Computed values

fcc Ag(100)/cubic SrTiO₃(100) interface / r2SCAN+rVV10 / shortest nearest-neighbor distance across the interface 2.43 Å / dipole potential step across the interface 0.341 eV
rock-salt LiF(100)/trigonal La₂O₃(0001) interface / r2SCAN+rVV10 / interface separation energy 0.473 J/m^2 / shortest nearest-neighbor distance across the interface 2.01 Å / dipole potential step across the interface -0.171 eV
cubic NaBr(110)/monoclinic Ba₂ZnO₃(010) interface, coincidence cell 2 / r2SCAN+rVV10 / interface separation energy 0.493 J/m^2 / shortest nearest-neighbor distance across the interface 2.27 Å / dipole potential step across the interface 2.40 eV
cubic CdF₂(110)/pyrochlore La₂Zr₂O₇(110) heterojunction / r2SCAN+rVV10 with HSE06 band edges / valence band offset of the film with respect to the substrate -2.53 eV / conduction band offset of the film with respect to the substrate -2.85 eV
vertical HfSSe/WSTe heterostructure of monolayers / r2SCAN+rVV10 (remark: unreliable, as it has next to no gap) / interlayer binding energy per unit area 16.4 meV Å⁻² / separation between the two sheets 3.73 Å / interlayer dipole step 0.400 eV
bcc Cs(100)/cubic LaPd₃(100) interface, coincidence cell 2 / r2SCAN+rVV10 / interface separation energy 1.51 J/m^2 / shortest nearest-neighbor distance across the interface 3.28 Å / contact potential difference V_CPD -2.74 eV
cubic C(110)/c-BN(110) heterojunction / r2SCAN+rVV10 with HSE06 band edges / valence band offset of the film with respect to the substrate 1.67 eV / conduction band offset of the film with respect to the substrate 1.18 eV
orthorhombic Al₄CO₄(010)/TiO₂(100) [P4₂/mnm] heterojunction / r2SCAN+rVV10 with HSE06 band edges / valence band offset of the film with respect to the substrate 0.825 eV / conduction band offset of the film with respect to the substrate 2.66 eV
MnFe4CoRh2 (P4/nmm), (100) surface / r²SCAN / workfunction 4.63 eV
beta-tellurium trioxide / DD-RSH-CAM with spin-orbit coupling / calculated band gap E_g 4.16 eV; vs measured: band gap 3.25 eV (VF3-type rhombohedral (phase I, beta-TeO3), powder)
SiO₂(101) [P4₁2₁2]/rhombohedral Ga₂O₃(0001) interface / r2SCAN+rVV10 / interface separation energy 2.16 J/m^2 / shortest nearest-neighbor distance across the interface 1.62 Å / dipole potential step across the interface 4.04 eV
hexagonal La(0001)/cubic TaC(100) interface / r2SCAN+rVV10 / interface separation energy 2.39 J/m^2 / shortest nearest-neighbor distance across the interface 2.58 Å / contact potential difference V_CPD -0.264 eV